Computed values

Hf3Os3Si2As in P-6 / r2SCAN / volume per atom 15.8 Å^3/atom
B$_{12}$O$_{17}$Cl$_{2}$ in C2 / r2SCAN+rVV10 / volume per atom 11.0 Å^3/atom
ordered Ba$_{1.5}$Sr$_{0.5}$NbMoO$_{6}$ in I$\bar{4}$2d / r2SCAN / volume per atom 13.6 Å^3/atom
VCsO$_{2}$ in I$\bar{4}$2d / r2SCAN+U+rVV10 / volume per atom 18.4 Å^3/atom
NiCrO$_{5}$P in C2/c / r2SCAN+U / volume per atom 10.7 Å^3/atom
Ti2TaNb2Ru5 in R-3m / PBE / volume per atom 15.5 Å^3/atom
BaK$_{12}$Cs$_{4}$ in P$\bar{6}$m2 / r2SCAN / volume per atom 88.9 Å^3/atom
LiNbO3-type TiNiO$_{3}$ / r2SCAN+U / volume per atom 10.1 Å^3/atom [expt.: TiNiO3 (R-3): volume 10.11 Å³/atom (diffraction)]
SrIBr in P4/nmm / PBE0 / volume per atom 35.2 Å^3/atom
ZnFe$_{4}$V$_{2}$Ge in P4/mmm / r2SCAN / volume per atom 12.0 Å^3/atom
KBCl4 in Cmc21 / PBE / volume per atom 31.1 Å^3/atom
ordered NaI$_{0.5}$Cl$_{1.5}$ in P6$_{3}$/mmc / r2SCAN / volume per atom 28.1 Å^3/atom
CN2S2Cl2 in Pbca / r2SCAN+D4 / volume per atom 19.4 Å^3/atom
LiGdF4 in I41/a / PBE / volume per atom 12.8 Å^3/atom
In$_{2}$Tl$_{2}$Rb$_{5}$I$_{9}$ in Immm / r2SCAN / volume per atom 47.3 Å^3/atom
Pd$_{2}$LaAs$_{2}$ in P4/mmm / r2SCAN / volume per atom 19.9 Å^3/atom
BiYLi$_{2}$I$_{6}$ in P2$_{1}$/m / r2SCAN+D4 / volume per atom 38.6 Å^3/atom
In$_{2}$CoZr$_{6}$ in P$\bar{6}$2m / r2SCAN / volume per atom 21.6 Å^3/atom
Mo$_{2}$KF$_{7}$ in Fm$\bar{3}$m / HSE06 / volume per atom 13.7 Å^3/atom
Cd$_{2}$Mg in P$\bar{6}$2m, non-spin-polarized / r2SCAN / volume per atom 21.2 Å^3/atom
orthorhombic BaF$_{2}$ in Pnma / r2SCAN / volume per atom 17.9 Å^3/atom [expt.: BaF2 (Fm-3m): volume 19.86 Å³/atom (diffraction)]
Ir3SbS7 in R3 / r2SCAN+rVV10 / volume per atom 17.8 Å^3/atom
Fe$_{2}$CeB$_{6}$ in Immm / r2SCAN / volume per atom 9.1 Å^3/atom
MnTiAs in P$\bar{6}$2m / PBE / volume per atom 14.0 Å^3/atom
Zr4TcB2As in P4/mbm / r2SCAN / volume per atom 16.2 Å^3/atom
Ti$_{2}$PbO$_{6}$ in P$\bar{3}$1m / HSEsol / volume per atom 11.0 Å^3/atom
Ti$_{2}$SrO$_{2}$F$_{4}$ in I4/mmm / r2SCAN / volume per atom 12.5 Å^3/atom
Al$_{4}$La in I4/mmm / r2SCAN / volume per atom 21.2 Å^3/atom
WOsLiO$_{6}$ in P$\bar{4}$2$_{1}$m / r2SCAN+U / volume per atom 10.9 Å^3/atom
CoNiPS$_{3}$ in Pmn2$_{1}$ / r2SCAN+rVV10 / volume per atom 14.3 Å^3/atom
CuPdScY in P4/nmm / r2SCAN / volume per atom 19.3 Å^3/atom
Ir$_{2}$YCa$_{7}$ in Fd$\bar{3}$m / PBE / volume per atom 34.2 Å^3/atom